Hg₃La (Pm3̄m, no. 221) / DFT (r2SCAN) (remark: without LO-TO splitting) / highest Γ-point phonon frequency: 94 cm^-1
TiZr₃Se₈ (P4̄3m, no. 215) / DFT (LDA) (remark: without LO-TO splitting) / highest Γ-point phonon frequency: 260 cm^-1
Au₅In₃S₄ (C2/m, no. 12) / MACE-MPA-0 (machine-learned potential) (remark: doubtful: it relaxed to a cell whose proportions differ from the given one's by over 8%; without LO-TO splitting) / highest Γ-point phonon frequency: 366 cm^-1
Sn₆Ti₆Sc (P6/mmm, no. 191) / SevenNet-0 (machine-learned potential) (remark: without LO-TO splitting) / highest Γ-point phonon frequency: 217 cm^-1
PbSn₂Si (P2₁/m, no. 11), using the Sn₂GeSi cell parameters / MACE-MPA-0 (machine-learned potential) (remark: without LO-TO splitting) / highest Γ-point phonon frequency: 255 cm^-1
WC-type NbN / PET-OMAD-S (machine-learned potential) (remark: without LO-TO splitting) / highest Γ-point phonon frequency: 540 cm^-1
Sn₃P₄ (P6₃/m, no. 176) / PET-OMAD-S (machine-learned potential) (remark: without LO-TO splitting) / highest Γ-point phonon frequency: 372 cm^-1
alpha-Ge₃N₄ / SevenNet-l3i5 (machine-learned potential) (remark: without LO-TO splitting) / highest Γ-point phonon frequency: 841 cm^-1; vs experiment: Ge3N4 (Fd-3m): highest zone-centre phonon = 854 cm⁻¹ (polycrystal, Raman)
Sb₂STe₂, isolated sheet, in-plane strain: +2.25%, biaxial / PBE+D3 (remark: without LO-TO splitting) / highest Γ-point phonon frequency: 208 cm^-1
MoWTe₄, isolated sheet, in-plane strain: -0.8%, biaxial / PET-OMat-S (machine-learned potential) (remark: without LO-TO splitting) / highest Γ-point phonon frequency: 282 cm^-1
TiPtSi (Pnma), +2% biaxial strain in the (010) plane, other dimensions held / DFT (PBEsol) (remark: without LO-TO splitting) / highest Γ-point phonon frequency: 419 cm^-1
SnSiC₂ (R3m, no. 160) / DFT (r2SCAN) (remark: without LO-TO splitting) / highest Γ-point phonon frequency: 874 cm^-1
h-ScN (P63/mmc) / PET-OMAD-S+D3(BJ) (machine-learned potential) (remark: without LO-TO splitting) / highest Γ-point phonon frequency: 527 cm^-1; vs experiment: ScN (Fm-3m): highest zone-centre phonon = 340.7 cm⁻¹ (film, spectroscopic ellipsometry)
VN (F4̄3m, no. 216) / DFT (r2SCAN) (remark: without LO-TO splitting) / highest Γ-point phonon frequency: 532 cm^-1
A7 Sb, under biaxial strain of -2% in the (0001) plane / DFT (LDA) (remark: without LO-TO splitting) / highest Γ-point phonon frequency: 146 cm^-1; vs experiment: unstrained Sb (A7 (Sb-I), R-3m): highest zone-centre phonon = 149.8 cm⁻¹ (300 K, Raman spectroscopy)
WPCl (P6̄m2, no. 187) / DFT (LDA) (remark: without LO-TO splitting) / highest Γ-point phonon frequency: 351 cm^-1